Simulation summary

[revPBE] MoSSe (P-6m2), neutral Mo vacancy defect (VMo) (next to 6 S), 24-atom cell (remark: doubtful: the moment doesn't fit the electron count, so bands are partly filled on this k-mesh): total magnetic moment per cell = 1.811 μB, maximum site-projected spin moment = 0.255 μB
[HSE06] Sb2Te3 (R-3m), sheet, 1 layer: ionization potential (IP) = 5.11 eV
[PET-OMat-S (machine-learned potential)] TaVP₂ (Imm2): modulus of rigidity (Hill average) = 107.4 GPa, Young's modulus (Voigt–Reuss–Hill average) = 268.1 GPa
[HSE06] ordered In₀.₅Ga₀.₅Sb (P3m1), (11-20) facet, 6.7 Å film: ionization potential (IP) = 5.27 eV
[PBE] Mg₂Cd₂ZnHgTe₆ (C2): conduction-band effective mass = 0.09 m_0
[PBE] In4AlPAs4 (Cm), neutral In vacancy (site 3 of 4), 30-atom cell (remark: doubtful: the moment doesn't fit the electron count, so bands are partly filled on this k-mesh): total magnetic moment per cell = 0.569 μB, maximum site-projected spin moment = 0.096 μB
[rVV10] YSc (P-6m2), under -2.4% of biaxial strain in the (0001) plane: density of states N(E) averaged over approximately E_F ± 0.4 eV = 1.694 states/eV per atom
[PBE] ordered W₀.₇₅Mo₀.₂₅Si₂ (Cmmm), Al atom occupying a Si lattice site (AlSi) (next to 1 Mo, 5 Si and 4 W), 1 in 24: substitution energy E_sub = 0.07 eV
[MACE-MPA-0 (machine-learned potential)] ordered In₁.₅Ga₀.₅O₃ (R3), Zn atom occupying an In lattice site (ZnIn) (site 3 of 3), 1 in 12: substitution energy E_sub = 1.28 eV
[revPBE+D3] NaAuSe (P6₃/mmc), (11-20) facet, 6.6 Å film (remark: doubtful: it includes the strain energy of another functional's geometry): surface energy γ = 0.57 J/m²
[PBEsol] InAlTe₃ (R-3), Sn atom occupying an Al lattice site (SnAl), 1 in 6: substitution energy E_sub = 0.90 eV
[PBEsol] SrAlSi (P-6m2): formation energy per atom = -0.42 eV per atom
[EAM (force field)] NiAgCu₂ (P-3m1), (10-10) facet, 6.9 Å film: surface energy γ = 1.22 J/m²
[PBEsol] ordered GaP₀.₂As₀.₈ (R3m), (11-20) facet, 6.0 Å film: average nearest-neighbour interatomic distance = 2.413 angstrom, geometric slab thickness excluding atomic radii = 4.507 angstrom, minimum interatomic distance = 2.321 angstrom
[WC] AlBSb₂ (R3m), (11-20) facet, 8.0 Å film: ionization potential (IP) = 4.76 eV
[PBE] C49-titanium disilicide (remark: doubtful: it includes the strain energy of another functional's geometry): formation energy per atom = -0.56 eV per atom; vs measured: TiSi2 (Fddd): formation enthalpy = -170 kJ/mol (give or take 0.029, by high-temperature calorimetry)